- Pt2Cu2Mn in No. 166: HISS (remark: not the ground state) volume 14.2 Å³/atom
- TaCu in No. 123: DFT (PBEsol) volume 14.6 Å³/atom
- GaB4P4Sb in Imm2: DFT (PBEsol) volume 14.2 Å³/atom
- MgLa2Cu3Al4 in P-4m2, -3.6% biaxial strain in the (100) plane: PET-OMat-S (machine-learned potential) volume 19.2 Å³/atom
- Fe6InSb in P4/mmm, +2.4% biaxial strain in the (001) plane: hybrid DFT (HSE06) (remark: doubtful) volume 14.9 Å³/atom
- Rb4KNaLi2Te4 in No. 121: WC volume 36.0 Å³/atom
- bcc elemental antimony, at 1 GPa: SevenNet-l3i5 (machine-learned potential) volume 26.9 Å³/atom [experiment: Sb (R-3m) at ambient pressure: volume 30.14 Å³/atom (diffraction)]
- aluminium diboride in No. 191, -2% uniaxial strain along [1-100]: HSE12 volume 8.3 Å³/atom
- C2Cl2FNS in No. 19, +3.6% biaxial strain in the (001) plane: rVV10 volume 20.0 Å³/atom [experiment: unstrained C2Cl2FNS (P212121): volume 20.56 Å³/atom (193 K, diffraction)]
- CClF3 in Cmc21: HSE06+D3 (remark: doubtful: two programs disagree under rVV10) volume 16.9 Å³/atom
- Sr2NiWO6 in I4/m, -1% uniaxial strain along [001]: CHGNet 0.3.0 (machine-learned potential) volume 12.8 Å³/atom [experiment: unstrained Sr2NiWO6 (I4/m): volume 12.22 Å³/atom (diffraction)]
- Mo4Cr3WMn4Mg4 in No. 215: SevenNet-l3i5 (machine-learned potential) volume 14.2 Å³/atom
- Y2TeS in No. 166: DFT (r2SCAN) volume 25.1 Å³/atom
- Cd2HgZnS4 in No. 160: DFT (r2SCAN) volume 24.1 Å³/atom
- MnGe3Te4 in R-3m: MACE-MPA-0 (machine-learned potential) volume 26.5 Å³/atom
- gadolinium oxide chloride in No. 129: DFT (PBEsol) volume 16.9 Å³/atom
- SrAg2SeTe in No. 156, -3% biaxial strain in the (10-10) plane: rev-vdW-DF2 volume 26.6 Å³/atom
- Pd4Ag in R-3m: DFT (PBEsol) volume 14.9 Å³/atom
- WMoAs2Br2 in No. 156, -1% biaxial strain in the (0001) plane: rev-vdW-DF2 volume 20.1 Å³/atom
- Ag12Bi3Sn in No. 123: hybrid DFT (HSE06) volume 20.3 Å³/atom
- V6GeSn in Pm-3, at 6 GPa: PET-OMat-S (machine-learned potential) volume 13.9 Å³/atom
- VInSbF6 in No. 143, spins parallel: DFT (LDA) (remark: doubtful: it relaxed to a cell whose proportions differ from the given one's by over 8%) volume 13.7 Å³/atom
- Sc2Pd3Ag in No. 99: DFT (r2SCAN) volume 17.3 Å³/atom
- Ge8SiC7 in P3m1, at 2 GPa: rev-vdW-DF2 volume 13.3 Å³/atom